Calculated properties

According to PBE, tetragonal TiAl2CaO6 in I-42m has a volumetric mass density of 4.056 g/cm3, an average distance from each atom to its closest neighbor of 1.943 Å, a unit-cell edge length a of 5.180 Å, a c-axis lattice parameter of 7.262 Å and a mean distance d_avg of the 20 nearest atoms from the Ca site of 2.841 Å.
At the WC level, orthorhombic TiNbSi2 in Cmmm (remark: doubtful) shows an average band velocity magnitude at E_F of 4.211 10⁵ m/s.
At the rev-vdW-DF2 level, monoclinic Ga4In4SSe7 in Pm shows a conduction-band effective mass of 0.08 m0.
According to GW (G0W0 from PBE), 2H-CrSe2 (+2% biaxial strain in the (0001) plane) has a calculated minimum direct energy gap of 0.944 eV. In experiments on CrSe2 (1H (trigonal prismatic) monolayer, P63/mmc), the band gap is 0.75 eV (monolayer, film, nanostructure, scanning tunneling spectroscopy).
According to HSE06, 6H-SiC in P63mc (+3% uniaxial strain along [0001]) has a calculated bandgap of 2.78 eV. Experiment gives unstrained SiC (α (mainly 6H), P63mc) a band gap of 2.86 eV (298 K).
At the PBE level, YSc2N3 in Cmcm shows a unit-cell edge length a of 11.49 Å, a unit-cell edge length b of 6.596 Å, a c-axis lattice parameter of 4.678 Å, a volumetric mass density of 4.138 g/cm3, an average distance from each atom to its closest neighbor of 2.164 Å and a min. N–1NN distance of 2.124 Å.
At the HSE06 level, rhombohedral Sc2Zn2CdO6 in R3m shows a calculated minimum direct energy gap of 2.694 eV.
According to PBEsol, tetragonal NbTiCa2O6 in P4/mmm has a softest optical mode frequency at q = 0 (negative if unstable) of -28.22 cm-1.